When Ni is calculated with PBEsol, the net magnetic moment is 0.6 μB per atom. In the lab, it shows a saturation moment per atom of 0.61 μB (fcc).
We ran revTPSS on L11 PtCo (-4.5% uniaxial strain along [0001]) and found that its net magnetic moment is 1.1 μB per atom. Measurements on unstrained PtCo (P4/mmm) find a net moment of 1.2 μB/atom.
We ran r2SCAN+rVV10 on CrBN2 in P-6m2 and found that its net magnetic moment is 0.5 μB per atom.
When Pd3Fe in C2/m (on the lattice of Ni3Fe) is calculated with WC, the net magnetic moment is 0.8 μB per atom. As measured, unstrained Pd3Fe (Cu3Au type, Pm-3m) has a saturation moment per atom of 1.09 μB (0 K, ordered state).
When Mn3Mg2O8 in Pmn21 is calculated with r2SCAN, the net magnetic moment is 0.7 μB per atom.
We ran rev-vdW-DF2 on CrWTe4 in P-6m2 and found that its net magnetic moment is 0.3 μB per atom.
When Ru2SrBaO6 in Fm-3m is calculated with PBEsol, the net magnetic moment is 0.3 μB per atom.
When cubic MnRb2F6 is calculated with HSE06, the net magnetic moment is 0.3 μB per atom.
We ran PBEsol on Au2Ag3Eu in Cmmm and found that its net magnetic moment is 1.2 μB per atom.
We ran HSE06 on VBiN2F2 in Cmmm (+6.75% shear strain between [001] and [100]) and found that its net magnetic moment is 0.3 μB per atom.
When NiFeSrO4 in Cm is calculated with r2SCAN, the net magnetic moment is 0.0 μB per atom.
When ZnMn2Te4 in Fd-3m is calculated with SCAN, the net magnetic moment is 1.1 μB per atom.
We ran HSE06 on Nd2AlGaO6 in R-3 (+3% biaxial strain in the (0001) plane) and found that its net magnetic moment is 0.6 μB per atom.
When FeBNP in P-6m2 is calculated with SCAN (remark: not the ground state), the net magnetic moment is 0.9 μB per atom.
We ran RPBE on pyrophanite (TiMnO3) in R-3 and found that its net magnetic moment is 0.0 μB per atom.
We ran HSE06 on FeF2 in P42/mnm (remark: not the ground state) and found that its net magnetic moment is 1.3 μB per atom. As measured, FeF2 (amorphous) has a saturation moment per atom of 1.3 μB (film, approximate; saturated at high field, below 21 K, magnetization).
We ran rSCAN on Ga2CoMn in Fm-3m and found that its net magnetic moment is 1.0 μB per atom. When Ga2CoMn (Fm-3m) is measured, the saturation moment per atom is 0.335 μB (5 K, magnetometry).
We ran r2SCAN on BiMn2SbO6 in Cmcm and found that its net magnetic moment is 0.0 μB per atom.
When VSeTe in P-3m1 is calculated with r2SCAN+rVV10, the net magnetic moment is 0.3 μB per atom.
When Zn2MnLa in P4/mmm (-1.5% biaxial strain in the (001) plane) is calculated with r2SCAN, the net magnetic moment is 0.9 μB per atom.
When CrPdOSe in Pm is calculated with PBEsol, the net magnetic moment is 0.0 μB per atom.
We ran WC on AgCo in P-6m2 (-3% uniaxial strain along [11-20], other dimensions held) and found that its net magnetic moment is 0.9 μB per atom.
We ran LDA on VCaSrO4 in I4mm and found that its net magnetic moment is 0.1 μB per atom.
When CeTe in Fm-3m is calculated with PBE, the net magnetic moment is 0.5 μB per atom.